Simulation summary

## GaAl3SbAs3 in #160
MACE-MPA-0+D3(BJ) (machine-learned potential) results
longitudinal speed of sound in a polycrystal: 5.222 km/s
transverse speed of sound in a polycrystal: 2.699 km/s
elastic Debye temperature: 311.6 K

## Sc2AsPO8 in #119
optB88-vdW results
longitudinal speed of sound in a polycrystal: 7.999 km/s
transverse speed of sound in a polycrystal: 4.275 km/s
elastic Debye temperature: 633.7 K

## Mg4Li4AsP3 in #215
DFT (PBEsol) results
longitudinal speed of sound in a polycrystal: 7.015 km/s
transverse speed of sound in a polycrystal: 4.324 km/s
elastic Debye temperature: 540.6 K

## B3As2N in #36
GFN1-xTB (tight binding) results
longitudinal speed of sound in a polycrystal: 9.160 km/s
transverse speed of sound in a polycrystal: 5.790 km/s
elastic Debye temperature: 870.0 K

## Mg2Si in Fm-3m
DFT-LDA results
longitudinal speed of sound in a polycrystal: 7.851 km/s
transverse speed of sound in a polycrystal: 4.916 km/s
elastic Debye temperature: 585.9 K
experimental value: Debye temperature = 570 K (from elastic constants, resonant ultrasound)

## Ga2Al2PSb3 in #38
DFT (PBEsol) results
longitudinal speed of sound in a polycrystal: 4.699 km/s
transverse speed of sound in a polycrystal: 2.660 km/s
elastic Debye temperature: 295.0 K

## Ga4AsP3 in #215
PET-OMAD-S (machine-learned potential) results
longitudinal speed of sound in a polycrystal: 5.381 km/s
transverse speed of sound in a polycrystal: 3.061 km/s
elastic Debye temperature: 368.8 K

## CoMn in #123
DFT (PBEsol) results
longitudinal speed of sound in a polycrystal: 7.523 km/s
transverse speed of sound in a polycrystal: 4.430 km/s
elastic Debye temperature: 675.8 K

## Si2Ge5C in P-42m
DFT (PBE) results
longitudinal speed of sound in a polycrystal: 5.870 km/s
transverse speed of sound in a polycrystal: 3.499 km/s
elastic Debye temperature: 426.4 K

## rock-salt sodium chloride in #225
PET-OMat-S (machine-learned potential) results
longitudinal speed of sound in a polycrystal: 4.532 km/s
transverse speed of sound in a polycrystal: 2.647 km/s
elastic Debye temperature: 307.0 K
experimental value: longitudinal speed of sound = 4580 m/s (rock salt, 283 K, natural rock salt sample), transverse speed of sound = 2.65 km/s (halite), Debye temperature = 280 K (calorimetric, Debye fit near T = 0.3 theta)

## KCsSe in #216
SevenNet-0 (machine-learned potential) results
longitudinal speed of sound in a polycrystal: 2.507 km/s
transverse speed of sound in a polycrystal: 1.155 km/s
elastic Debye temperature: 108.3 K

## Si4Ge3C in #215
GFN1-xTB (tight binding) results
longitudinal speed of sound in a polycrystal: 6.652 km/s
transverse speed of sound in a polycrystal: 3.564 km/s
elastic Debye temperature: 440.4 K

## cubic barium stannate in #221
rigid-ion Morse (force field) results
longitudinal speed of sound in a polycrystal: 6.207 km/s
transverse speed of sound in a polycrystal: 3.581 km/s
elastic Debye temperature: 490.6 K
experimental value: longitudinal speed of sound = 6.37 km/s (at 95% of full density, at room temperature, by ultrasonic pulse-echo, on a polycrystal), transverse speed of sound = 3333 m/s, or 3.333 km/s (cubic, single crystal, 298 K, flux-grown), Debye temperature = 522 K (cubic, ceramic, from elastic constants, about 95% dense, ultrasonic pulse-echo)

## In4Sb3P in #215
MACE-MPA-0+D3(BJ) (machine-learned potential) results
longitudinal speed of sound in a polycrystal: 3.606 km/s
transverse speed of sound in a polycrystal: 1.779 km/s
elastic Debye temperature: 186.7 K

## Zr2O2TeS in P21
DFT (PBE) results
longitudinal speed of sound in a polycrystal: 5.285 km/s
transverse speed of sound in a polycrystal: 2.603 km/s
elastic Debye temperature: 336.1 K

## Na2LiAlF6 in Fm-3m
SevenNet-0 (machine-learned potential) results
longitudinal speed of sound in a polycrystal: 5.773 km/s
transverse speed of sound in a polycrystal: 3.280 km/s
elastic Debye temperature: 484.1 K